{"compound": "SrGaSnH", "space_group": "P3m1", "system": "uniaxially strained by +1.5% along [0001]", "method": "DFT (r2SCAN)", "theoretical minimum direct band gap [eV]": 0.890}
{"compound": "CuAu-ordered GaAlN2", "space_group": "P-4m2", "method": "r2SCAN+rVV10", "theoretical minimum direct band gap [eV]": 3.363}
{"compound": "ThCr2Si2-type BaCu2S2", "system": "(001) in-plane biaxial strain of +1%", "method": "HSEsol", "theoretical minimum direct band gap [eV]": 1.155, "experiment": "unstrained BaCu2S2 (α, Pnma): band gap = 2.3 eV"}
{"compound": "Si-I", "system": "3 GPa", "method": "GW (G0W0 from PBE)", "theoretical minimum direct band gap [eV]": 3.195, "experiment": "Si (diamond structure, Fd-3m) at ambient pressure: smallest direct gap = 3.35 eV (at Gamma point)"}
{"compound": "zinc-blende BP", "space_group": "F-43m", "method": "WC", "theoretical minimum direct band gap [eV]": 3.408, "experiment": "BP (F-43m): smallest direct gap = 4.25 eV (film, photo- and electroreflectance)"}
{"compound": "A-La2O3", "method": "HSE06@PBE", "theoretical minimum direct band gap [eV]": 5.817, "experiment": "La2O3 (C-form, Ia-3): optical gap = 5.6 eV (film, onset of strong absorption, UV absorption edge)"}
{"compound": "calcite CaCO3", "space_group": "R-3c", "method": "DFT (LDA)", "theoretical minimum direct band gap [eV]": 4.953}
{"compound": "NaInO2", "space_group": "R-3m", "system": "uniaxially strained by +0.5% along [0001]", "method": "PBE0@PBE", "theoretical minimum direct band gap [eV]": 4.258, "experiment": "unstrained NaInO2 (rhombohedral delafossite, R-3m): band gap = 3.9 eV (powder, diffuse reflectance spectroscopy)"}
{"compound": "HfSiC2", "space_group": "P3m1", "method": "HSE06@PBE", "theoretical minimum direct band gap [eV]": 2.118}
{"compound": "YScInN3", "space_group": "I4mm", "method": "HSEsol", "theoretical minimum direct band gap [eV]": 1.650}
{"compound": "GeO2", "space_group": "I41/amd", "method": "hybrid DFT (HSE06)", "theoretical minimum direct band gap [eV]": 4.892, "experiment": "GeO2 (rutile, P42/mnm): optical gap = 5.35 eV (direct-allowed transition)"}
{"compound": "Al3P2Sb", "space_group": "I-4m2", "system": "(001)-plane biaxial strain: +1.6%, cell clamped out of plane", "method": "RPBE", "theoretical minimum direct band gap [eV]": 1.249}
{"compound": "rock-salt SrO", "space_group": "Fm-3m", "method": "GW (G0W0 from PBEsol)", "theoretical minimum direct band gap [eV]": 5.131, "experiment": "smallest direct gap = 5.79 eV (NaCl type, single crystal, 2 K, direct gap at X point)"}
{"compound": "Mg2Si", "space_group": "Fm-3m", "system": "uniaxially strained by +2% along [111]", "method": "HSEsol", "theoretical minimum direct band gap [eV]": 2.353, "experiment": "unstrained Mg2Si (Fm-3m): smallest direct gap = 2.17 eV (roughly, at 77 K, by reflectivity)"}
{"compound": "GaBAs2", "space_group": "R3m", "system": "(0001) in-plane biaxial strain of +2.4%", "method": "DFT (r2SCAN)", "theoretical minimum direct band gap [eV]": 0.398}
{"compound": "half-Heusler ScPtSb", "method": "DFT (r2SCAN)", "theoretical minimum direct band gap [eV]": 1.284}
{"compound": "pyrite FeS2", "system": "20 GPa", "method": "DFT-PBEsol", "theoretical minimum direct band gap [eV]": 0.298}
{"compound": "c-BN", "system": "uniaxially strained by +3.6% along [001]", "method": "HSE06@PBE", "theoretical minimum direct band gap [eV]": 10.25, "experiment": "BN (hexagonal (layered), P63/mmc): smallest direct gap = 6.42 eV (film, 300 K, photocurrent excitation spectroscopy)"}
{"compound": "B1 KF", "method": "HSE06@PBE", "theoretical minimum direct band gap [eV]": 8.413, "experiment": "band gap = 10.9 eV"}
{"compound": "antifluorite Li2Te", "space_group": "Fm-3m", "system": "at 3 GPa", "method": "GW (G0W0 from PBE)", "theoretical minimum direct band gap [eV]": 4.988}
{"compound": "GaAl2BN4", "space_group": "I-42m", "method": "AM05", "theoretical minimum direct band gap [eV]": 2.994}
{"compound": "antifluorite Rb2Se", "space_group": "Fm-3m", "system": "+0.75% biaxial strain in the (001) plane", "method": "HSE06@PBE", "theoretical minimum direct band gap [eV]": 2.914}
{"compound": "C", "space_group": "Fd-3m", "method": "PBE0", "theoretical minimum direct band gap [eV]": 7.766, "experiment": "smallest direct gap = 7.3 eV (diamond, 298 K)"}
{"compound": "fluorite-type SrCl2", "system": "(001) in-plane biaxial strain of +1%", "method": "GW (G0W0 from LDA)", "theoretical minimum direct band gap [eV]": 7.971, "experiment": "unstrained SrCl2 (Fm-3m): band gap = 7.5 eV (Cl K and L2)"}
{"compound": "ZnSiN2", "space_group": "R3m", "system": "(11-20) in-plane biaxial strain of +4.5%", "method": "GLLB-SC", "theoretical minimum direct band gap [eV]": 1.223}
{"compound": "PtS", "space_group": "P42/mmc", "system": "+3% uniaxial strain along [001], other dimensions held", "method": "HSE06@PBE", "theoretical minimum direct band gap [eV]": 1.302, "experiment": "unstrained PtS (tetragonal, B17, P42/mmc): optical gap = 0.8 eV (polycrystal)"}
{"compound": "Rb2SiF6", "space_group": "Fm-3m", "method": "optB86b-vdW", "theoretical minimum direct band gap [eV]": 7.355}
{"compound": "MgZnTe2", "space_group": "P-4m2", "system": "(001) in-plane biaxial strain of -4.5%", "method": "hybrid DFT (HSE06)", "theoretical minimum direct band gap [eV]": 2.533}
{"compound": "antifluorite Na2Se", "space_group": "Fm-3m", "system": "-2% biaxial strain in the (110) plane", "method": "GW (G0W0 from PBE)", "theoretical minimum direct band gap [eV]": 3.667}
{"compound": "chalcopyrite CuGaS2", "method": "mBJ", "theoretical minimum direct band gap [eV]": 1.655, "experiment": "band gap = 2.4 eV (chalcopyrite)"}
{"compound": "rock-salt PbTe", "space_group": "Fm-3m", "system": "+0.5% biaxial strain in the (001) plane", "method": "PBEsol0", "theoretical minimum direct band gap [eV]": 1.545, "experiment": "unstrained PbTe (rocksalt, Fm-3m): smallest direct gap = 0.32 eV (300 K, direct)"}
{"compound": "antifluorite Li2S", "space_group": "Fm-3m", "system": "(110)-plane biaxial strain: +3%, cell clamped out of plane", "method": "GLLB-SC", "theoretical minimum direct band gap [eV]": 6.705}